Calculated properties

In4AlGaAs2Sb4 (Cm, monoclinic), +1% equibiaxial strain in (010)
functional: PBEsol
lattice constant a: 7.709 Å
lattice constant b: 13.20 Å
lattice constant c: 7.712 Å
density: 5.364 g/cm³
mean distance to the nearest neighbour: 2.624 Å
shortest distance from Al to its first shell of neighbours: 2.561 Å

TaReS2Se2 (P-6m2, hexagonal)
functional: PBE+D3(BJ)
lattice constant a: 3.332 Å
lattice constant c: 12.05 Å
density: 8.443 g/cm³
mean distance to the nearest neighbour: 2.490 Å

ScGaTe2H2 (Pmm2, orthorhombic)
functional: PBEsol
lattice constant a: 3.350 Å
lattice constant b: 4.012 Å
lattice constant c: 7.800 Å
density: 5.891 g/cm³
mean distance to the nearest neighbour: 2.223 Å

WMo7N8 (P-6m2, hexagonal), under uniaxial strain of -0.5% in the [0001] direction
functional: PBEsol
lattice constant a: 2.837 Å
lattice constant c: 22.53 Å
density: 10.23 g/cm³
mean distance to the nearest neighbour: 2.140 Å
shortest distance from N to its first shell of neighbours: 2.119 Å
longest distance from N to its first shell of neighbours: 2.221 Å

Gd3Ag4Ge4 (Immm)
functional: PBE+U
lattice constant a: 4.388 Å
lattice constant b: 7.160 Å
lattice constant c: 14.64 Å
experimental value: a = 4.34, b = 7.07, c = 14.49 Å (orthorhombic, single crystal, single-crystal structure determination, on the paper's own axes)

delafossite LaCuO2 (R-3m, rhombohedral), +0.75% equibiaxial strain in (0001)
functional: PBE
lattice constant a: 3.895 Å
lattice constant c: 16.94 Å
density: 5.248 g/cm³
mean distance to the nearest neighbour: 1.977 Å
shortest distance from O to its first shell of neighbours: 1.814 Å
longest distance from O to its first shell of neighbours: 1.814 Å
experimental value: unstrained LaCuO2 (delafossite, R-3m): a = 3.833, c = 17.092 Å

GeSi3 (P-4m2)
functional: PBEsol
lattice constant a: 3.888 Å
lattice constant c: 5.495 Å
density: 3.137 g/cm³
mean distance to the nearest neighbour: 2.371 Å

boron nitride (P-6m2, hexagonal), at 4 gigapascals
functional: rVV10
lattice constant a: 2.507 Å
lattice constant c: 6.165 Å
density: 2.456 g/cm³
mean distance to the nearest neighbour: 1.448 Å
shortest distance from B to its first shell of neighbours: 1.448 Å
longest distance from B to its first shell of neighbours: 1.448 Å
experimental value: BN (amorphous) at ambient pressure: density = 2.28 g/cm³; BN (α, hexagonal, P-6m2) at ambient pressure: a = 2.504, c = 6.661 Å